DFT results

| formula | space group | system | method | remark | result | expt. |
|---|---|---|---|---|---|---|
| orthorhombic BaH4O8P2 | - | - | r²SCAN | - | calculated widest band gap in the vicinity of the Fermi level 6.402 eV; calculated gap between the highest occupied and lowest unoccupied levels 6.402 eV | - |
| AgCsPSe3 | P21/c, no. 14 | S on the P site, 1 in 4 | HSE06 | - | calculated widest band gap in the vicinity of the Fermi level 1.182 eV; calculated gap between the highest occupied and lowest unoccupied levels 1.182 eV; net μ_spin per cell 1 Bohr magnetons; largest local spin magnetic moment μ_spin 0.438 Bohr magnetons | undoped AgCsPSe3 (P21/c): band gap = 2.55 eV (powder, 295 K, diffuse reflectance) |
| FeIO6Sr | P312, no. 149 | - | PBEsol+U+SOC | not the ground state | calculated widest band gap in the vicinity of the Fermi level 1.661 eV; calculated gap between the highest occupied and lowest unoccupied levels 1.661 eV | - |
| Ag2In2Se6Si | Cc, no. 9 | neutral vacancy on the Se sublattice (site 3 of 6), 44-atom cell | r2SCAN+D4 | - | calculated widest band gap in the vicinity of the Fermi level 1.120 eV; calculated gap between the highest occupied and lowest unoccupied levels 1.120 eV | undoped Ag2In2Se6Si (Cc): optical gap = 1.72 eV (single crystal, 200 K) |